Calculated properties

With HSE06+D3, we obtain for C4H8N3O4P (P1) a cell volume per atom of 9.5 Å³/atom. When it is measured, the volume is 9.61 Å³/atom (293 K, diffraction).
Calculations on tetragonal AgGaHg<sub>2</sub>Te<sub>4</sub> (I-42m, tetragonal) (biaxially strained by -2.25% in the (001) plane) with mBEEF yield a cell volume per atom of 32.0 Å³/atom.
With r2SCAN, we obtain for orthorhombic CoCu<sub>4</sub>Ni<sub>3</sub> (Cmm2, orthorhombic) a cell volume per atom of 11.0 Å³/atom.
Calculations on orthorhombic HgLi<sub>2</sub>Se<sub>4</sub>Si (Aem2, orthorhombic) with r2SCAN yield a cell volume per atom of 24.4 Å³/atom.